Within PBEsol, Cu2CdTiTe4 in I-42m (+0.5% uniaxial strain along [110]) is found to have a calculated band gap of 0.23 eV.

Within PBEsol+D3(BJ)-ATM+SOC, a 2D sheet of Al2SeS (remark: without LO-TO splitting) is found to have a highest Γ-point phonon frequency of 483 1/cm.

Within r2SCAN, ScGaZnO4 in R3m is found to have a V/N of 11.3 Å³ per atom.

Mo3Fe3Sn2 in Amm2 (-1.2% uniaxial strain along [001]) was studied in PBEsol, where its maximum distance from Sn to its first-shell neighbors equals 2.898 Å and its mean transverse strain ε_trans equals 0.385 %.

A 2D sheet of PbO (on the lattice of SnO) was studied in LDA, where its E_vac − E_VBM equals 4.98 eV.

AuAg2Sn in Fm-3m was studied in PBE, where its softest optical mode frequency at q = 0 (negative if unstable) equals 71.94 1/cm.

Within MACE-MPA-0 (machine-learned potential), D88 Mo5Si3 (-3% uniaxial strain along [0001]) is found to have an energy relative to the unstrained structure of 14.69 meV atom⁻¹ and a uniaxial stress σ (positive in tension) of -11.43 GPa.

Within SevenNet-0 (machine-learned potential), CrFeZnGa in P4mm is found to have a V/N of 12.9 Å³ per atom.

Within PBEsol, La4Zr3O12 in R-3 (+1% biaxial strain in the (0001) plane) is found to have a perpendicular strain ε_⊥ along the (0001) normal of -0.990 %.

Mo in Im-3m was studied in PBEsol, where its electronic DOS in a window of about ±0.2 eV centered on the Fermi energy equals 0.626 states/eV per atom, its Fermi velocity averaged over the Fermi surface equals 7.793 10⁵ m/s, its orientationally averaged unscreened plasma frequency equals 8.573 eV and its product of resistivity and electron mean free path, averaged over directions equals 6.054 10⁻¹⁶ Ω m². When it is measured, the plasma energy is 5.78 eV (from infrared Drude fit, optical). When Mo (Im-3m) is measured, the product of resistivity and mean free path is 6.2 10⁻¹⁶ Ω m² (film, 295 K, by Fuchs' model, Fuchs-Sondheimer fit of resistivity against thickness).

Within HSE06@PBE, γ-Mg2SiO4 (+2% uniaxial strain along [001], other dimensions held) is found to have a calculated lowest direct band-gap energy E_dir of 6.698 eV. When unstrained Mg2SiO4 (forsterite, Pnma) is measured, the band gap is 8.8 eV (298 K, approximate value).

A sheet of Sn2SSe was studied in PBEsol, where its mean in-plane stiffness (2D Young's modulus) equals 37.52 N/m.